Calculated properties

Experiment gives LaAlO3 (perovskite) at ambient pressure a band gap of 5.6 eV (d-state bandgap). According to GGA-PBE, lanthanum aluminate (I4/mcm, #140) (at 9 GPa) has a computed band-gap energy of 3.62 eV. According to r2SCAN+rVV10, gamma-yttrium disilicate has a computed band-gap energy of 5.56 eV. At the HSE06+D3(BJ) level, Ga3Al3As5Bi (P3m1, #156) shows a computed band-gap energy of 0.00 eV. Measurements on Cd0.5Zn0.5Se (alloy, F-43m) find a band gap of 2.1 eV (experimental value quoted from Adachi's 2009 compilation). According to HSE06@PBE, ordered Cd0.5Zn0.5Se (R3m, #160) has a computed band-gap energy of 1.60 eV. When Pb0.5Sr0.5TiO3 (alloy) is measured, the optical gap is 3.55 eV (film). At the GGA-PBE level, the strontium lead titanium oxide SrPbTi2O6 (I-42m, #121) (-0.5% biaxial strain in the (001) plane) shows a computed band-gap energy of 1.84 eV. At the GGA-PBEsol level, HfTi7Si8 (Pm) (+0.5% uniaxial strain along [010]) shows a computed band-gap energy of 0.00 eV. According to HSE, calcium iron hydride (Fm-3m, #225) has a computed band-gap energy of 3.93 eV. According to vdW-DF-cx, distrontium rhodate (I4/mmm, #139) has a computed band-gap energy of 0.00 eV. According to GGA-PBEsol, calcium trisulfide (Pmm2, #25) has a computed band-gap energy of 0.00 eV. At the rSCAN level, the Li-Rh-Al compound LiRhAl2 (Fm-3m, #225) shows a computed band-gap energy of 0.00 eV. According to GGA-PBE, ordered Sn0.75Si0.25O2 (P2, #3) has a computed band-gap energy of 1.52 eV. According to r²SCAN, the indium gallium selenide InGaSe3 (R-3, #148) has a computed band-gap energy of 0.00 eV. According to r²SCAN, TiTa2Nb2Ru5 (P4/mmm) (+3% biaxial strain in the (001) plane) has a computed band-gap energy of 0.00 eV. According to r²SCAN, the tin zinc oxide SnZnO2 (P4mm, #99) (at 1 GPa) has a computed band-gap energy of 1.18 eV. According to r2SCAN+D3(BJ), the hafnium molybdenum sulfide HfMoS4 (P-6m2, #187) (on the lattice of WMoS4) has a computed band-gap energy of 0.00 eV. According to LAK, NiPtGeSi (Pmn21, #31) has a computed band-gap energy of 0.00 eV. Measurements on unstrained AgAlS2 (I-42d) find a band gap of 3.19 eV (single crystal, 300 K, thermoreflectance). At the GGA-PBE level, silver aluminum sulfide (P3m1, #156) (+2% uniaxial strain along [1-100]) shows a computed band-gap energy of 1.83 eV. Experiment gives Mg0.5Zn0.5O (alloy) a band gap of 4.5 eV (film). According to GGA-PBE, MgZnO2 (R3m) (+1.6% biaxial strain in the (0001) plane, other dimensions held) has a computed band-gap energy of 1.65 eV. According to HSE06@PBE, the barium silver selenide BaAg2Se2 (I4/mmm, #139) has a computed band-gap energy of 1.36 eV. At the GW (G₀W₀@PBE) level, the barium lead titanium oxide BaPbTi2O6 (I4mm, #107) shows a computed band-gap energy of 3.68 eV. At the PBE0 level, Al2AsSb (P3m1) shows a computed band-gap energy of 1.71 eV. At the HSE06@PBE level, ordered Mg0.5Hg0.5I2 (P-4m2, #115) shows a computed band-gap energy of 2.68 eV. According to B3LYP, CdZnSeTe (I-4m2) has a computed band-gap energy of 1.42 eV. According to AM05, HfTi5C3N3 (Cm, #8) (+3.6% biaxial strain in the (100) plane, other dimensions held) has a computed band-gap energy of 0.00 eV. According to GW (G₀W₀@PBE), ZnCdSn2O6 (R3) has a computed band-gap energy of 2.21 eV. At the DFT-LDA level, NbSi3C4 (P3m1, #156) shows a computed band-gap energy of 0.00 eV. According to GGA-PBEsol, ordered Zr0.5Ti0.5 (Pm-3m, #221) (at 10 GPa) has a computed band-gap energy of 0.00 eV. According to r2SCAN+D3(BJ), Sr4RhSbO8 (C2/m, #12) (+2.25% uniaxial strain along [010]) has a computed band-gap energy of 0.37 eV. According to HSE06@PBE, the gallium aluminum arsenide GaAl2As3 (P3m1, #156) has a computed band-gap energy of 1.89 eV. At the GGA-PBEsol level, ordered Hg0.25Mg0.75S (Pm, #6) (at 4.5 GPa) shows a computed band-gap energy of 1.86 eV. As measured, unstrained LaIrGe3 (I4mm) has a band gap of 0 eV (a metal, no gap). At the DFT-LDA level, the lanthanum iridium germanide LaIrGe3 (I4mm, #107) (on the lattice of LaFeGe3) shows a computed band-gap energy of 0.00 eV. Experimentally, AgI (phase not stated) has a band gap of 2.82 eV. At the DFT-LDA level, tetragonal silver iodide (P4/nmm, #129) shows a computed band-gap energy of 1.00 eV.